Calculated properties

LiSbS2 [#15] was studied in GGA-PBEsol, where its cell parameter a equals 7.597 Å, its b-axis lattice constant equals 7.607 Å, its c equals 6.652 Å, its crystallographic density D_x equals 4.056 g/cc and its β (conventional cell) equals 124.8 deg. In the lab, it shows a = 8.021, b = 7.924, c = 6.699 Å (293 K, powder X-ray diffraction, on the paper's own axes).